DFT results

SrZn₂Ge₂ in I4/mmm, No. 139 (+2% uniaxial strain along [100], other dimensions held) was studied in PBE, where its calculated energy band gap equals 0.0 eV. In experiments on unstrained SrZn2Ge2 (I4/mmm), the band gap is 0 eV (metallic, no gap). InGaP₂ in Cm, No. 8 was studied in LDA, where its formation energy equals -0.3 eV atom⁻¹. wurtzite zinc oxide in P6₃mc, No. 186 (+1.5% uniaxial strain along [11-20]) was studied in Tersoff (force field) (remark: without LO-TO splitting), where its highest optical phonon frequency at Γ equals 689 cm⁻¹. As measured, unstrained ZnO (P63mc) has a highest zone-centre phonon of 551.7 cm⁻¹ (single crystal, 10 K, inelastic neutron scattering). nickel digermanide in Cmce, No. 64 (-2% biaxial strain in the (001) plane) was studied in SevenNet-0 (machine-learned potential), where its strain energy equals 5.159 meV/atom and its mean biaxial stress (tension positive) equals -2.761 GPa. ScTaIn₂As₂ in F222, No. 22 (+1.5% biaxial strain in the (001) plane) was studied in PW91, where its D(E) averaged from about 0.2 eV below to about 0.2 eV above EF equals 0.544 states/eV per atom, its strain energy equals 4.699 meV/atom and its mean biaxial stress (tension positive) equals 2.438 GPa. fluorite-type cobalt disilicide was studied in PW91 (remark: without LO-TO splitting), where its highest optical phonon frequency at Γ equals 327 cm⁻¹. wolframite nickel tungstate was studied in PBE+U, where its net magnetic moment μ equals 0.0 μB/atom. Within r2SCAN, MgZnPI in P3m1, No. 156 (remark: without LO-TO splitting) is found to have a highest optical phonon frequency at Γ of 389 cm⁻¹.